Within PBE, Mn2AlBi (Pmn21, orthorhombic) is found to have a mean atomic volume of 17.8 Å³/atom.
ZnTe (R3m, rhombohedral) was studied in PBE, where its mean atomic volume equals 29.5 Å³/atom. Experiment gives ZnTe (F-43m) a volume of 28.22 Å³/atom (diffraction).
Within r2SCAN, zinc-blende PbSe (remark: doubtful: it includes the strain energy of another functional's geometry) is found to have an energy relative to the Pm-3m phase of -18.47 meV/atom.
10H-ZnS (+2.4% uniaxial strain along [0001], other dimensions held) was studied in PBE, where its theoretical energy band gap equals 1.87 eV. Experiment gives unstrained ZnS (phase not stated) a band gap of 3.8 eV (direct).
Within WC, wurtzite CdTe (P63mc) is found to have a direction-averaged hole mass mh (harmonic mean) of 0.164 m0. Experiment gives CdTe (zincblende, F-43m) a hole mass of 0.66 m_e.
Within WC, Tl3AsSe3 (R3m, rhombohedral) (+1% biaxial strain in the (10-10) plane) is found to have a mean atomic volume of 28.7 Å³/atom. Experimentally, unstrained Tl3AsSe3 (R3m) has a volume of 28.50 Å³/atom (diffraction).
Within PBE, MnFePt3Ni3 (P-4m2, tetragonal) (+3% biaxial strain in the (001) plane) is found to have a (001) out-of-plane strain of -3.347 %.
ThNi2 (Fd-3m, cubic) was studied in LDA, where its mean density of states in a window of roughly ±0.2 eV centred on EF equals 0.934 states/eV per atom.